{"compound": "GdGeZn", "space_group": "P63/mmc, hexagonal", "method": "PBE+U", "largest spin moment on one atom [μB]": 6.930}
{"compound": "H2NiO2", "space_group": "P-3m1, trigonal", "system": "at a pressure of 0.5 GPa", "method": "rev-vdW-DF2", "largest spin moment on one atom [μB]": 1.586, "experiment": "H2NiO2 (beta, brucite type, P-3m1) at ambient pressure: ordered moment = 2 μB (powder, for Ni, neutron diffraction)"}
{"compound": "HfTi2VO8", "space_group": "P2", "system": "+2% uniaxial strain along [010], other dimensions held", "method": "PBE", "largest spin moment on one atom [μB]": 0.895}
{"compound": "Na2MnO3", "space_group": "C2/m", "method": "r²SCAN", "largest spin moment on one atom [μB]": 2.970}
{"compound": "MnTe3Zn2", "space_group": "Imm2, orthorhombic", "method": "LDA", "remark": "not the ground state", "largest spin moment on one atom [μB]": 4.079}
{"compound": "BaFe2Ge2O8", "space_group": "P-3c1, trigonal", "method": "r²SCAN", "largest spin moment on one atom [μB]": 4.040}
{"compound": "O4TlVZn", "space_group": "P21, monoclinic", "method": "PBE+U", "largest spin moment on one atom [μB]": 0.000}
{"compound": "C2MnO6", "space_group": "P21/c, monoclinic", "system": "under biaxial strain of +2.4% in the (001) plane, other dimensions fixed", "method": "PBE+D3(BJ)", "largest spin moment on one atom [μB]": 2.907, "energy relative to the unstrained cell [meV/atom]": 1.010, "mean in-plane stress, positive in tension [GPa]": 0.886}
{"compound": "Bi2MnTe4", "system": "2D slab", "method": "SCAN", "largest spin moment on one atom [μB]": 4.370}
{"compound": "BiFe2AlO6", "space_group": "R3", "method": "PBEsol+U", "largest spin moment on one atom [μB]": 4.277}
{"compound": "manganese selenide", "space_group": "R-3m, rhombohedral", "system": "+2% isotropic strain within the (0001) plane", "method": "WC", "largest spin moment on one atom [μB]": 4.208}
{"compound": "ordered MnS0.5Te0.5", "space_group": "Pm, monoclinic", "system": "-0.75% uniaxial strain parallel to [100]", "method": "HSE06", "largest spin moment on one atom [μB]": 4.271}
{"compound": "GdIn4Pd", "space_group": "P21/m, monoclinic", "method": "PBE+U", "largest spin moment on one atom [μB]": 6.950}
{"compound": "VWO5", "space_group": "I4mm", "method": "PBE", "remark": "doubtful", "largest spin moment on one atom [μB]": 0.172}
{"compound": "BiFeLa2O6", "space_group": "R-3, rhombohedral", "system": "+1.6% uniaxial strain parallel to [1-100]", "method": "PBE", "largest spin moment on one atom [μB]": 4.122}
{"compound": "Mn2SSe", "space_group": "C2/m", "method": "WC+SOC", "largest spin moment on one atom [μB]": 4.070}
{"compound": "PdNi2", "space_group": "I4/mmm", "system": "spins alternating (100) planes", "method": "WC", "largest spin moment on one atom [μB]": 0.000}
{"compound": "CoFeP", "space_group": "Pnma, orthorhombic", "method": "PBE", "largest spin moment on one atom [μB]": 1.790}
{"compound": "CdMn4O8Sr3", "space_group": "Pmmm, orthorhombic", "method": "PBE+U", "largest spin moment on one atom [μB]": 4.290}
{"compound": "MgMn2Te3", "space_group": "P-3m1", "system": "on the lattice of CdMn2Te3", "method": "PBE", "largest spin moment on one atom [μB]": 4.242}
{"compound": "chromium(III) oxychloride", "system": "2D slab", "method": "HSE06", "largest spin moment on one atom [μB]": 2.930}
{"compound": "CsF6HgMnRb", "space_group": "P42/mmc, tetragonal", "method": "PBE+U", "largest spin moment on one atom [μB]": 4.685, "energy relative to the F-43m order [meV/atom]": -0.947}
{"compound": "γ-nickel", "system": "ferromagnetic (001) planes stacked antiferromagnetically", "method": "PBEsol", "largest spin moment on one atom [μB]": 0.000, "energy relative to the ferromagnetic start [meV per Ni atom]": 52.31, "experiment": "Ni (fcc, Fm-3m): ordered moment = 0.6 μB (for Ni, 0 K, neutron diffraction)"}
{"compound": "Cr2O5Sn", "space_group": "Cmc21, orthorhombic", "method": "r²SCAN", "largest spin moment on one atom [μB]": 2.910}